r2SCAN run on Mg2Cu3Zn (P6_3/mmc) finished: net magnetization = 0.00 Bohr magnetons per atom
derived from VASP (r2SCAN) and from the RPA on formation and cohesion (on r2SCAN's orbitals) run on Ru4Pt3 (R-3m) finished: RPA correction to the DFT formation energy = -0.02 eV per atom
r2SCAN run on C49-TiSi2 finished: shear modulus μ = 115 GPa, elastic modulus (E) = 270 GPa; vs measured: TiSi2 (C49, Cmcm): Young's modulus 142 GPa (film, wafer curvature); TiSi2 (Fddd): shear modulus 115 GPa
r2SCAN run on AuBe5-type ZrNi5 (F-43m) finished: K0 = 197 GPa
r2SCAN run on Zr3Co (Cmcm) finished: shear modulus μ = 39 GPa, elastic modulus (E) = 105 GPa
r2SCAN+rVV10 run on rhombohedral Bi2Te3 finished: K0 = 29 GPa; vs measured: bulk modulus 37.4 GPa (at room temperature)
r2SCAN run on ScCo2Si2 (I4/mmm) finished: calculated density = 5.43 g cm⁻³, energy relative to competing phases = -58 meV per atom, cohesive energy of the solid = 5.27 eV per atom, DOS(EF) = 0.42 per eV per atom
r2SCAN run on RhPdSn (Pnma) finished: ratio of the DOS at EF to the average DOS on the fuller side = 0.617, average density of states on the fuller side = 0.93 per eV per atom
r2SCAN+rVV10 run on Ca8Bi4H2O (I4/mmm) finished: K0 = 47 GPa
r2SCAN+U run on scheelite-type YCrO4 finished: computed Eg^dir = 0.86 eV
diffusion Monte Carlo on cohesion (with LDA's fixed nodes, against r2SCAN+rVV10) run on (NH4)2(H3PO4)(SO4) (Pc) finished: ΔE_coh (DMC − DFT) = -0.04 eV per atom
r2SCAN run on Pd4Al3Ge (R3) finished: shear modulus μ = 69.4 GPa, elastic modulus (E) = 182 GPa
r2SCAN run on TcNi (I4_1/amd), (112) surface, no spin finished: surface energy per unit area = 2.51 J/m²
r2SCAN+rVV10 run on kesterite Cu2ZnSiTe4 finished: net magnetization = 0.00 Bohr magnetons per atom
r2SCAN run on BaZrSi3O9 (P-6c2) finished: E_f = -3.29 eV per atom
PBEsol+DMFT at 600 K with a fixed double counting, paramagnetic run on Mn2NiPtSb2 (R3m) finished: DMFT-calculated electronic gap of the paramagnet = 0.0 eV, largest DMFT instantaneous on-site magnetic moment (z component) = 3.99 Bohr magnetons, maximum single-axis long-lived local moment of the paramagnetic phase from DMFT = 3.89 Bohr magnetons